Experimentally, Ca (Fm-3m) has a C44 of 16.3 GPa (fcc, single crystal, 295 K). rev-vdW-DF2 predicts that fcc calcium (space group Fm-3m) has an elastic stiffness constant C$_{33}$ of 22.3 GPa, an elastic stiffness constant C$_{44}$ of 11.5 GPa and an elastic stiffness constant C$_{66}$ of 11.5 GPa. In experiments on TaAl3 (I4/mmm), the formation enthalpy is -26.1 kcal/mol (298 K). r²SCAN+rVV10, corrected for spin-orbit coupling gives D022 tantalum trialuminide a formation energy of -0.36 eV atom⁻¹. r²SCAN predicts that Bi4O3(BO3)2 (space group P21/c) (on the r2SCAN+D4 structure) (remark: of the electrons alone, at long wavelengths) has an index of refraction (n) of 2.24 and a refractive index anisotropy (Δn) of 0.0407. In the lab, Cs2Hg6S7 (P42nm) shows a band gap of 1.63 eV (single crystal, direct, undoped). DD-r²SCANH with spin-orbit coupling gives Cs2Hg6S7 (space group P42nm) (on the r2SCAN+rVV10 structure) a calculated smallest direct gap of 1.79 eV. In the lab, BiCuOSe (P4/nmm) shows a band gap of 0.8 eV (tetragonal ZrCuSiAs type, powder, 300 K, UV-Vis diffuse reflectance). HSE06+D3 predicts that tetragonal bismuth copper oxyselenide (space group P4/nmm) has a calculated bandgap of 1.28 eV. r²SCAN+rVV10 gives L12 PdCu$_{3}$ (space group Pm-3m) a cohesion energy of 4.31 eV atom⁻¹. HSEsol predicts that orthorhombic BaLa$_{2}$In$_{2}$S$_{7}$ (space group Pbam) has a V/N of 23.9 Å³/atom. vdW-DF3-opt2 gives InGaO$_{3}$ II a formation energy of -1.87 eV atom⁻¹. revPBE predicts that monoclinic Ba$_{6}$SbB$_{3}$S$_{12}$ (space group P2$_{1}$/c) (remark: it relaxed far from the starting structure) has a calculated bandgap of 2.65 eV. In the lab, RbBiGeS4 (P21/c) shows a volume of 27.41 Å³/atom (153 K, diffraction). HSE06+D3 gives monoclinic RbBiGeS$_{4}$ (space group P2$_{1}$/c) a V/N of 25.8 Å³/atom. Experimentally, LiPd2Ge (Fm-3m) has a Debye temperature of 244 K (from the heat capacity's T³ term, on a polycrystal). HSEsol gives Heusler LiPd$_{2}$Ge (space group Fm-3m) a Debye temp. of 298 K. When MoC (phase not stated) is measured, the formation enthalpy is -28.5 kJ/mol (298.15 K). rVV10 gives γ'-MoC (space group P63/mmc) a formation energy of 0.17 eV atom⁻¹. Measurements on AgInTe2 (I-42d) find a band gap of 1.04 eV. HISS gives chalcopyrite silver indium telluride (r2SCAN+rVV10 optimized structure) a calculated bandgap of 1.31 eV. Experiment gives V6O13 (C2/m) a formation enthalpy of -1062 kcal/mol (298 K). RPBE predicts that monoclinic hexavanadium tridecaoxide (space group C2/m) (remark: it relaxed far from the starting structure) has a formation energy of -2.21 eV atom⁻¹. In the lab, Ca3WO6 (P21/c) shows a = 5.54, b = 5.79 Å (powder XRD, on the paper's own axes). HSE gives double perovskite tricalcium tungstate a lattice parameter a of 5.528 Å, a b-axis length of 5.803 Å and a c of 9.707 Å. Experimentally, Ag2MoO4 (Fd-3m) has a highest zone-centre phonon of 873 cm⁻¹ (powder, micro-Raman). PBE+U predicts that cubic silver molybdate (space group Fd-3m) (remark: without LO-TO splitting) has a top zone-centre optical mode of 834 cm-1. In the lab, AgGaSe2 (I-42d) shows a volume of 24.42 Å³/atom (diffraction). rVV10 gives chalcopyrite AGSe a V/N of 26.1 Å³/atom. As measured, OsO2 (P42/mnm) has a = 4.519, c = 3.196 Å (rutile type). BLYP predicts that rutile osmium dioxide has a lattice parameter a of 4.567 Å and a c of 3.237 Å. GGA-PBEsol gives rhombohedral barium chromate(V) (space group R-3m) a net magnetization of 0.15 Bohr magnetons per atom. In the lab, NiAl (Pm-3m) shows a shear modulus of 71.5 GPa (B2, 298 K), a Young's modulus of 190 GPa, a Poisson's ratio of 0.31 (CsCl type (B2)), a C11 of 212 GPa (B2, single crystal, 298 K) and a C12 of 143 GPa (B2, single crystal, 298 K). BEEF-vdW predicts that B2 nickel monoaluminide has a G$_{iso}$ of 72.4 GPa, a polycrystalline elastic modulus E of 188 GPa, an effective isotropic Poisson ratio of 0.300, an elastic stiffness constant C$_{11}$ of 205 GPa, an elastic stiffness constant C$_{12}$ of 133 GPa and an elastic stiffness constant C$_{13}$ of 133 GPa. When CaS (Fm-3m) is measured, the static permittivity is 9.3. B3LYP predicts that rock-salt calcium sulfide has a static dielectric constant of 11.6. Experimentally, LuRh2 (Fd-3m) has a = 7.422 Å (diffraction). GGA-PBEsol gives C15 LuRh2 (space group Fd-3m) a lattice parameter a of 7.374 Å. In experiments on Fe2Mo3O8 (P63mc), the volume is 11.16 Å³/atom (diffraction). rev-vdW-DF2 gives Fe2Mo3O8 (space group P63mc) a V/N of 11.0 Å³/atom. In experiments on Pb2(VO)3(SeO3)5 (Pnma), the volume is 14.74 Å³/atom (293 K, diffraction). LAK predicts that Pb2(VO)3(SeO3)5 (space group Pnma) has a V/N of 15.1 Å³/atom. HSE06+D3 predicts that monoclinic gadolinium calcium oxyborate (space group Cm) has a calculated smallest direct gap of 6.30 eV. Measurements on NaNO2 (Imm2) find a highest zone-centre phonon of 1327 cm⁻¹ (powder, Raman). r²SCAN, harmonic gives orthorhombic sodium nitrite (space group Imm2) (remark: without LO-TO splitting) a top zone-centre optical mode of 1367 cm-1. Experiment gives SrCu2O2 (I41/amd) an optical gap of 3.3 eV (tetragonal, direct, approximate). HISS gives SrCu2O2 (space group I41/amd) (on the r2SCAN structure) a calculated bandgap of 3.76 eV. PBE+D3 predicts that pyrite iron(II) disulfide has a net magnetization of 0.00 Bohr magnetons per atom. Experimentally, CdS (P63mc) has a zone-centre LO phonon of 300 cm⁻¹ (wurtzite, E1). r²SCAN gives wurtzite cadmium sulphide (space group P6$_{3}$mc) (remark: the highest of several in any direction) a zone-centre longitudinal optic mode frequency of 295 cm-1. As measured, CoSb3 (Im-3) has a bulk modulus of 81 GPa (skutterudite). r²SCANh predicts that cobalt triantimonide skutterudite has a compression modulus of 95 GPa. Measurements on SrF2 (Fm-3m) find a formation enthalpy of -1214 kJ/mol (298 K). HSEsol gives cubic strontium fluoride a formation energy of -4.12 eV atom⁻¹. Experiment gives Ba4B11O20F (Cmc21) a = 18.811, b = 10.715, c = 8.603 Å (296 K, diffraction, on the paper's own axes). B3LYP predicts that orthorhombic Ba$_{4}$B$_{11}$O$_{20}$F (space group Cmc2$_{1}$) has a lattice parameter a of 19.036 Å, a b-axis length of 10.898 Å and a c of 8.756 Å.